Calculated properties

Within DFT (PBE), the tetragonal PdPb2(101) surface (I4/mcm, No. 140) (d_slab = 6.8 Å) is found to have a surface energy γ of 0.5 J/m^2.
Within DFT (PBEsol), a (0001) film of Mn3Ir (about 8 Å thick, with Mg for the outermost Mn) is found to have a DOS near EF (about ±0.2 eV) of 1.016 states/eV per atom.
Within PBE+D3(BJ), HfZrN2I2 (R3m) (remark: without LO-TO splitting) is found to have a highest-frequency Γ mode without LO–TO splitting of 596 1/cm.
Within hybrid DFT (HSE06), monoclinic BaSr3Mg2P3Cl3 (Cm, No. 8) is found to have a theoretical band-gap energy of 1.2 eV.
A sheet of BN (P-6m2) (3 layers) was studied in LDA (VWN), where its theoretical band-gap energy equals 4.2 eV. Experimentally, BN (P-6m2) has an optical gap of 5.83 eV (film, 1 layer, UV-vis absorption).
The (001) surface of Pt2Mo-type VNi2 (Immm) (7.5 Å film) was studied in DFT (PBE) (remark: doubtful: it includes the strain energy of another functional's geometry), where its surface energy γ equals 2.7 J/m^2.
Within DFT (PBE), neutral antisite silicon on the germanium sublattice (site 2 of 4) in monoclinic Ge4Si (C2/m, No. 12) (30-atom cell, Si-rich growth conditions) (remark: doubtful: it includes the strain energy of another functional's geometry) is found to have a ΔEf of 0.0 eV.
Within DFT-LDA, the rhombohedral Sn2CGe(11-20) surface (R3m, No. 160) (d_slab = 7.8 Å) is found to have a surface energy γ of 0.8 J/m^2.
An atomically thin sheet of orthorhombic CrSBr (Pmmn, No. 59) (1 layer thick) was studied in DFT-LDA, where its highest spin magnetic moment among all atomic sites equals 3.136 Bohr magnetons.
A neutral phosphorus vacancy in trigonal Al2NP (P3m1, No. 156) (supercell of 36 atoms) was studied in DFT (PBEsol), where its total magnetic moment per cell equals 0.925 Bohr magnetons and its highest spin magnetic moment among all atomic sites equals 0.094 Bohr magnetons.
Within PET-OMat-S (machine-learned potential), arsenic-site germanium (site 3 of 4) in orthorhombic GaAl5As6 (Pmm2, No. 25) (1/24 substitution) is found to have a substitution energy of 1.3 eV.
Within DFT-LDA, rhombohedral ScZnAlO4 (R3m, No. 160) is found to have an elastic constant C33 of 327.5 GPa, an elastic constant C44 of 64.91 GPa, a Poisson's ratio (Hill) of 0.336, a polycrystalline longitudinal sound velocity of 8.115 km s⁻¹, a polycrystalline transverse sound velocity of 4.032 km s⁻¹ and a Debye temperature ΘD from the average sound velocity of 615.3 K.
Within B3LYP, the tetragonal Cs2TiBrICl4(100) surface (I4mm, No. 107) (d_slab = 11.1 Å) is found to have an ionization potential of 6.9 eV.
Within HSE06@PBE, the (110) surface of LiSi2N3 (Cmc21) (9.1 Å film) is found to have an electron affinity χ of 1.4 eV.
trigonal K2Pb2Si2O7 (P-3, No. 147) was studied in DFT (PBEsol) (remark: doubtful), where its direction-averaged hole mass mh (harmonic mean) equals 2.442 m0.
Within rSCAN, PbGeSi (Cm) is found to have a DOS near EF (about ±0.4 eV) of 0.089 states/eV per atom.